## Hf3Zr2TiGe3 (Amm2)
MACE-MPA-0 (machine-learned potential) results
bulk elastic modulus: 137 GPa

## MnP-type WP (Pnma), Ag substituting for W, 1 in 16
r2SCAN meta-GGA results
average DOS within approximately ±0.4 eV of the Fermi level: 0.439 states/eV per atom

## Sr4BiP2 (I-42d), Sn-on-Bi substitution, doped with 25% tin
HSE03 results
average DOS within approximately ±0.4 eV of the Fermi level: 0.527 states/eV per atom

## TiCo2Al3 (P4/mmm)
AM05 results
average DOS within approximately ±0.4 eV of the Fermi level: 0.623 states/eV per atom

## Ag2Nb2Se5S (Amm2)
r2SCAN meta-GGA results
remark: doubtful: the result may have an error that comes from the set-up or the analysis
average distance from Se to its 3 nearest neighbors: 2.691 angstrom
average distance from S to its 3 nearest neighbors: 2.489 angstrom

## ScInMnSe3(110) surface (Cmcm), 3.7 Å thin film
GGA-PBEsol results
remark: not the ground state
calculated Eg: 0.00 eV

## Ta2Ir2Au (P4/mbm), neutral Au-site vacancy, 30-atom host supercell, chemical potentials taken from the elemental phases
HSE06 hybrid DFT results
remark: doubtful: it includes the strain energy of another functional's geometry
formation enthalpy: 1.92 eV

## Rb2VCl4Br2(101) surface (I4/mmm), 11.5 Å thin film
r2SCAN meta-GGA results
⟨dNN⟩: 2.608 angstrom
z_max − z_min of the slab's atomic positions: 8.948 angstrom
shortest interatomic distance d_min: 2.295 angstrom

## Zr4NbC5 (R-3m), N substituting for C (site 1 of 3), 20% N
r2SCAN meta-GGA results
lattice parameter along the a axis: 3.284 angstrom
c-axis lattice parameter: 40.12 angstrom
mean dopant–neighbour distance over the 6 closest atoms: 2.342 angstrom
ΔV/V (per-atom volumes): -1.426 %

## MgNiAu6 (P4/mmm), Co-on-Ni substitution, on 1 of 4 sublattice sites
GGA-PBEsol results
energy of substitution: 0.67 eV

## KSO4 (P-1)
HSE06 hybrid DFT results
remark: doubtful: it relaxed to a cell whose proportions differ from the given one's by over 8%
volume: 16.1 Å^3/atom
expt.: volume = 14.60 Å³/atom (diffraction)

## InGaTe2, Zn-on-In substitution in a sheet, on 1 of 9 sublattice sites
HISS results
remark: doubtful
net μ_spin per cell: 1 μ_B